- PdCuSn8 (No. 21), +2.4% uniaxial deformation along [100], cell otherwise fixed: PBE+SOC calculated band-gap energy 0.00 eV
- Gd2Au2Al6Si3 (No. 107): PBE+U unit-cell parameter a 4.140 Å, lattice parameter c 28.52 Å
- perovskite KMgF3: PET-OMat-S (machine-learned potential) bulk modulus B0 67 GPa; vs experimental value: bulk modulus = 71.2 GPa (cubic perovskite, high-pressure synchrotron powder x-ray diffraction)
- TiAsCl (No. 156), (0001)-plane biaxial strain: +3%: optB88-vdW min. optical phonon freq. at Γ (imag. as negative) 112.9 cm^-1